Calculations on ordered Mg0.75Cd0.25Se (P-4m2) with PET-OMAD-S (machine-learned potential) yield a V/N of 26.7 Å3/atom. With DFT-LDA, we obtain for C2 Zr3 (P-3m1) a V/N of 15.0 Å3/atom. With GGA-PBEsol, we obtain for Ge3 Pb1 Ti8 (Imm2) (at 2.5 GPa) a V/N of 15.8 Å3/atom. With HSE, we obtain for Ag1 Au1 Be1 Ge1 O4 (I-4) a V/N of 11.9 Å3/atom. Calculations on Co2 Ge1 Zn2 (P-3m1) with r²SCAN yield a V/N of 13.3 Å3/atom. Calculations on As2 Cd2 Mg1 (P-3m1) with WC yield a V/N of 22.1 Å3/atom. With vdW-DF2, we obtain for monoclinic gallium(III) oxide (-0.8% uniaxial strain along [100]) a V/N of 11.6 Å3/atom. Experimentally, unstrained Ga2O3 (C2/m) has a volume of 10.44 Å³/atom (273 K, diffraction). Calculations on Cd3Al3Bi3SeS2 (Cm) with GGA-PBEsol yield a V/N of 28.7 Å3/atom. With optB88-vdW, we obtain for Cl3 Cs2 F1 H2 (Fmm2) a V/N of 25.8 Å3/atom. With AM05, we obtain for Mo3 Nb1 Pd8 (C2/m) a V/N of 14.6 Å3/atom. Calculations on Br4 Cl2 Cs1 In1 Zn1 (C2) with r²SCAN yield a V/N of 35.3 Å3/atom. Calculations on Au1 H2 I4 Rb1 (I222) with HSE yield a V/N of 35.8 Å3/atom.